Computed values

Crystal	Symmetry	Case	Method	Remark	Result	lab value
cubic Mg₂Si	Fm3̄m, #225	[111] axis strained uniaxially by +1.6%	PBEsol	without LO-TO splitting	highest zone-center phonon frequency 283 cm-1	unstrained Mg2Si (Fm-3m): highest zone-centre phonon = 266.9 cm⁻¹ (300 K, infrared-active TO mode)
Hf4BO3	Pm-3m	on the lattice of Hf4BN3	LDA	-	density of states within about 0.2 eV of the Fermi level 0.432 states/eV per atom	-